Formula; Symmetry; Method; Cell volume per atom [A^3/atom]; expt.
orthorhombic Ca₈Zn₂Al; Immm, orthorhombic; r²SCAN; 31.6; -
tetragonal BaPd₄Sn₄; I4/m, tetragonal; r²SCAN; 24.1; -
Sc3CoCu; Fmmm; r²SCAN; 17.9; -
orthorhombic K₂UBr₅; Pnma, orthorhombic; r²SCAN+U; 32.9; -
monoclinic AcBeBrF₄; C2/m, monoclinic; r²SCAN; 18.3; -
monoclinic LaCoIn; C2/m, monoclinic; r²SCAN; 22.6; -
monoclinic MgPd₃As; C2/m, monoclinic; r²SCAN; 15.6; -
Ag7Al2; P-3m1; r²SCAN; 16.8; -
trigonal LiCoScF₆; P3̄1c, trigonal; r²SCAN+U; 11.7; -
triclinic Cr₃Nb₅Se₂₀; P1, triclinic; r²SCAN+rVV10; 22.0; -
monoclinic BaPt₄Ge; C2/m, monoclinic; r²SCAN; 20.1; -
tetragonal Sr₂CaAuN; P4/mmm, tetragonal; r²SCAN+rVV10; 25.3; -
ScZrCo2; Fm-3m; r²SCAN; 16.0; -
Pb2SmAl3O8; Pn-3m; r²SCAN; 15.3; volume 15.22 Å³/atom (diffraction)
In9Sn2Bi; P4/mmm; r²SCAN; 27.2; -
Na2ScCrF8; Cmmm; r²SCAN+U; 13.1; -
triclinic BiZnO₃; P1̄, triclinic; r²SCAN; 12.5; -
monoclinic Sc₄Np₄O₁₁; Pm, monoclinic; r²SCAN+U; 13.7; -
monoclinic Fr₂Pu₂O₇; C2/m, monoclinic; r²SCAN+U; 19.9; -
tetragonal TaNi₄; I4/m, tetragonal; r²SCAN; 11.7; -
tetragonal Sc₅ZrRh₄; P4/mmm, tetragonal; r²SCAN; 18.0; -
tetragonal Fe₂CoIr₉; P4/mmm, tetragonal; r²SCAN; 13.7; -
monoclinic CsZnFe₂Cl₈; C2/m, monoclinic; r²SCAN+U+rVV10; 27.3; -
tetragonal Rh₃Pt₅; P4/mmm, tetragonal; r²SCAN; 14.8; -
tetragonal RbTlCaF₄; I4mm, tetragonal; r²SCAN; 19.4; -
MnP-type RhGe; -; r²SCAN; 15.1; volume 15.01 Å³/atom (diffraction)
BaZn3; P63/mmc; r²SCAN; 25.7; -
orthorhombic Rb₄AuBr₃; Cmmm, orthorhombic; r²SCAN+rVV10; 40.2; -
AgGaGeTe4; I-4; r²SCAN+rVV10; 30.8; -
TlGeBr2Cl; Cm; r²SCAN+rVV10; 32.3; -
rhombohedral CuCo₂FeCr₈S₁₆; R3m, rhombohedral; r²SCAN; 17.4; -
YHf3Rh4; R-3m; r²SCAN; 18.6; -